Computed values

MACE-MPA-0+D3(BJ) (machine-learned potential) gives Cs4KCuO2Se [P4/mmm] an isotropic shear modulus μ (Hill approximation) of 10.57 GPa, an E_Hill of 27.67 GPa, a c11 of 43.08 GPa, a c12 of 10.86 GPa, a c13 of 13.36 GPa and a c33 of 59.18 GPa.

PET-OMAD-S (machine-learned potential) predicts that Mg2LuAg [F-43m] has an isotropic shear modulus μ (Hill approximation) of 19.74 GPa, an E_Hill of 52.83 GPa, a c11 of 65.82 GPa, a c12 of 48.74 GPa, a c44 of 34.22 GPa and a ν_VRH of 0.338.

MACE-MPA-0 (machine-learned potential) predicts that Ba₁₀InGa intermetallic [I4/mmm] has an isotropic shear modulus μ (Hill approximation) of 7.16 GPa, an E_Hill of 18.16 GPa, a maximum zone-centre phonon frequency ω_max of the modelled cell of 95.09 1/cm, an excess enthalpy over a mechanical mixture of P4/mmm Ba₅Ga and P4/mmm Ba₅In of 3.711 meV per atom, a ν_VRH of 0.269 and a longitudinal sound velocity vl (polycrystalline) of 2.379 km/s.

r2SCAN meta-GGA gives the beryllium selenide BeSe [P4₂/mnm] an isotropic shear modulus μ (Hill approximation) of 38.44 GPa, an E_Hill of 98.27 GPa, a c11 of 108.5 GPa, a c12 of 58.42 GPa and a c13 of 43.28 GPa.

PET-OMat-S (machine-learned potential) predicts that Ag5InSb [P4/mmm] has an isotropic shear modulus μ (Hill approximation) of 13.22 GPa, an E_Hill of 37.19 GPa, a c11 of 70.27 GPa, a c12 of 63.39 GPa, a c13 of 62.78 GPa and a c33 of 80.95 GPa.

MACE-MPA-0 (machine-learned potential) gives Be2Mg2STe3 [P-4m2] an isotropic shear modulus μ (Hill approximation) of 12.79 GPa, an E_Hill of 35.26 GPa, a c11 of 76.11 GPa, a c12 of 19.95 GPa, a c13 of 42.08 GPa and a c33 of 85.85 GPa.

PET-OMat-S (machine-learned potential) gives the lanthanum nickel germanide LaNiGe [I4₁md] an isotropic shear modulus μ (Hill approximation) of 23.30 GPa, an E_Hill of 64.04 GPa, a c11 of 110.2 GPa, a c12 of 61.16 GPa, a c13 of 76.77 GPa and a c33 of 120.7 GPa.

PET-OMat-S (machine-learned potential) predicts that the sodium barium arsenide NaBaAs [P4/nmm] has an isotropic shear modulus μ (Hill approximation) of 17.91 GPa, an E_Hill of 44.54 GPa, a c11 of 57.72 GPa, a c12 of 12.84 GPa, a c13 of 19.35 GPa and a c33 of 42.55 GPa.

PET-OMAD-S (machine-learned potential) gives t-HfO₂ an isotropic shear modulus μ (Hill approximation) of 72.84 GPa, an E_Hill of 192.8 GPa, a c11 of 371.7 GPa, a c12 of 216.3 GPa, a c13 of 57.09 GPa and a c33 of 292.6 GPa. In experiments on HfO2 (P21/c), the shear modulus is 109.2 GPa (powder, sonic resonance at room temperature). In experiments on HfO2 (phase not stated), the Young's modulus is 220 GPa.

PET-MAD-S 1.6 (machine-learned potential) predicts that H1 N1 Pb2 [P-3m1] has an isotropic shear modulus μ (Hill approximation) of 20.24 GPa, an E_Hill of 53.22 GPa, a c11 of 88.31 GPa, a c12 of 53.97 GPa, a c13 of 20.46 GPa and a c33 of 75.30 GPa.

SevenNet-l3i5 (machine-learned potential) gives Sr2La2O2Te3 [C2/m] an isotropic shear modulus μ (Hill approximation) of 14.49 GPa, an E_Hill of 38.48 GPa, a ν_VRH of 0.328, a longitudinal sound velocity vl (polycrystalline) of 3.256 km/s, a polycrystalline shear wave velocity of 1.649 km/s and a ΘD (elastic) of 177.0 K.

Stillinger-Weber (force field) predicts that CdZn4Se2Te3 [R3m] has an isotropic shear modulus μ (Hill approximation) of 24.61 GPa, an E_Hill of 65.03 GPa, a c11 of 99.66 GPa, a c12 of 46.85 GPa, a c13 of 39.88 GPa and a c33 of 94.34 GPa.

PET-OMAD-S (machine-learned potential) predicts that Ge1 Te3 [P4/mmm] has an isotropic shear modulus μ (Hill approximation) of 15.78 GPa, an E_Hill of 42.99 GPa, a c11 of 75.87 GPa, a c12 of 63.91 GPa, a c13 of 18.00 GPa and a c33 of 116.7 GPa.

r2SCAN meta-GGA predicts that SnSiO4 [C2221] has an isotropic shear modulus μ (Hill approximation) of 16.98 GPa, an E_Hill of 35.57 GPa, a longitudinal sound velocity vl (polycrystalline) of 3.138 km/s, a polycrystalline shear wave velocity of 2.163 km/s and a ΘD (elastic) of 277.7 K.

optB88-vdW gives Br1 Cd1 Sb1 [P2₁/m] an isotropic shear modulus μ (Hill approximation) of 10.89 GPa, an E_Hill of 27.86 GPa and a ν_VRH of 0.279.

PET-OMAD-S (machine-learned potential) predicts that TiTa₂W₃ intermetallic [P4/mmm] has an isotropic shear modulus μ (Hill approximation) of 44.96 GPa, an E_Hill of 126.0 GPa, a c11 of 273.1 GPa, a c12 of 180.8 GPa, a c13 of 184.3 GPa and a c33 of 270.6 GPa.

MACE-MPA-0 (machine-learned potential) predicts that SrMgZn2 [R-3m] has an isotropic shear modulus μ (Hill approximation) of 16.44 GPa, an E_Hill of 41.98 GPa, a c11 of 62.21 GPa, a c12 of 27.07 GPa, a c13 of 16.60 GPa and a c33 of 44.15 GPa.

PET-MAD-S 1.6 (machine-learned potential) gives Al1 As2 Ga3 Sb2 [Pmm2] an isotropic shear modulus μ (Hill approximation) of 34.38 GPa, an E_Hill of 85.91 GPa, a ν_VRH of 0.249, a Vickers hardness predicted by an empirical model of 5.191 GPa, a longitudinal sound velocity vl (polycrystalline) of 4.514 km/s and a polycrystalline shear wave velocity of 2.608 km/s.

PET-MAD-S 1.6 (machine-learned potential) gives PtRh₂Cu intermetallic [Cmmm] an isotropic shear modulus μ (Hill approximation) of 93.75 GPa, an E_Hill of 246.5 GPa, a ν_VRH of 0.315, a longitudinal sound velocity vl (polycrystalline) of 4.971 km/s, a polycrystalline shear wave velocity of 2.585 km/s and a ΘD (elastic) of 359.6 K.

PET-OMAD-S (machine-learned potential) predicts that C1 Mo1 N1 Zr1 [P31m] has an isotropic shear modulus μ (Hill approximation) of 115.6 GPa, an E_Hill of 300.8 GPa, a c11 of 369.3 GPa, a c12 of 210.2 GPa, a c13 of 148.6 GPa and a c33 of 525.4 GPa.

MACE-MPA-0 (machine-learned potential) predicts that the titanium gallium carbide Ti₂GaC [R3m] has an isotropic shear modulus μ (Hill approximation) of 85.38 GPa, an E_Hill of 212.9 GPa, a c11 of 262.0 GPa, a c12 of 93.40 GPa, a c13 of 76.04 GPa and a c33 of 247.1 GPa.

PET-OMat-S (machine-learned potential) predicts that Ti₃HfCu₂ intermetallic [P4/mmm] has an isotropic shear modulus μ (Hill approximation) of 43.36 GPa, an E_Hill of 115.4 GPa, a c11 of 156.1 GPa, a c12 of 80.30 GPa, a c13 of 102.9 GPa and a c33 of 134.5 GPa.

DFT (PBEsol) gives AgZnInSeS2 [P1] (remark: doubtful: it relaxed to a cell whose proportions differ from the given one's by over 8%) an isotropic shear modulus μ (Hill approximation) of 19.94 GPa, an E_Hill of 54.11 GPa, a maximum zone-centre phonon frequency ω_max of the modelled cell of 336.9 1/cm, an excess enthalpy over a mechanical mixture of Cm AgZnInS₃ and Cm AgZnInSe₃ of 3.785 meV per atom, a ν_VRH of 0.357 and a longitudinal sound velocity vl (polycrystalline) of 4.174 km/s.

DFT (PBEsol) predicts that RbKNaRhH6 [P3m1] has an isotropic shear modulus μ (Hill approximation) of 9.11 GPa, an E_Hill of 22.33 GPa, a maximum zone-centre phonon frequency ω_max of the modelled cell of 1840 1/cm, an excess enthalpy over a mechanical mixture of P-3m1 K₂NaRhH₆ and P-3m1 Rb₂NaRhH₆ of 1.383 meV per atom, a ν_VRH of 0.225 and a longitudinal sound velocity vl (polycrystalline) of 3.195 km/s.

PET-OMat-S (machine-learned potential) predicts that ZrAgSn intermetallic [F-43m] has an isotropic shear modulus μ (Hill approximation) of 31.68 GPa, an E_Hill of 85.24 GPa, a c11 of 119.7 GPa, a c12 of 77.93 GPa, a c44 of 41.92 GPa and a ν_VRH of 0.345.

PET-OMAD-S (machine-learned potential) gives Br3 Ca1 Sb1 Sr2 [P4/mmm] an isotropic shear modulus μ (Hill approximation) of 17.35 GPa, an E_Hill of 43.51 GPa, a c11 of 68.03 GPa, a c12 of 7.47 GPa, a c13 of 8.89 GPa and a c33 of 79.45 GPa.

HSE06 hybrid DFT predicts that Mn2RuC6As6 [P-31m] has an isotropic shear modulus μ (Hill approximation) of 5.72 GPa, an E_Hill of 15.75 GPa, a c11 of 37.72 GPa, a c12 of 20.61 GPa, a c13 of 14.82 GPa and a c33 of 23.24 GPa.

PET-OMAD-S (machine-learned potential) gives A15 Mo₃Sn [Pm-3n] an isotropic shear modulus μ (Hill approximation) of 113.3 GPa, an E_Hill of 290.8 GPa, a c11 of 430.5 GPa, a c12 of 120.2 GPa, a c44 of 91.58 GPa and a ν_VRH of 0.283.

PET-OMAD-S (machine-learned potential) predicts that PdSn2 [Fm-3m] has an isotropic shear modulus μ (Hill approximation) of 14.29 GPa, an E_Hill of 40.66 GPa, a c11 of 115.8 GPa, a c12 of 73.11 GPa, a c44 of 10.88 GPa and a maximum zone-centre phonon frequency ω_max of the modelled cell of 161.7 1/cm.

PET-OMAD-S (machine-learned potential) predicts that V6PtSi [Pm-3] has an isotropic shear modulus μ (Hill approximation) of 95.97 GPa, an E_Hill of 248.9 GPa, a c11 of 359.0 GPa, a c12 of 126.4 GPa, a c44 of 84.39 GPa and a ν_VRH of 0.297.

PET-OMat-S (machine-learned potential) predicts that CuAgHgGeS4 [I-4] has an isotropic shear modulus μ (Hill approximation) of 21.57 GPa, an E_Hill of 57.84 GPa, a maximum zone-centre phonon frequency ω_max of the modelled cell of 342.0 1/cm, an excess enthalpy over a mechanical mixture of I-42m Cu₂HgGeS₄ and I-42m Ag₂HgGeS₄ of 1.217 meV per atom, a ν_VRH of 0.341 and a longitudinal sound velocity vl (polycrystalline) of 4.064 km/s.

DFT (PBEsol) gives the calcium niobium oxide Ca₂NbO₃ [C2/m] an isotropic shear modulus μ (Hill approximation) of 83.35 GPa, an E_Hill of 213.9 GPa, a maximum zone-centre phonon frequency ω_max of the modelled cell of 507.9 1/cm, a ν_VRH of 0.283, a longitudinal sound velocity vl (polycrystalline) of 7.373 km/s and a polycrystalline shear wave velocity of 4.056 km/s.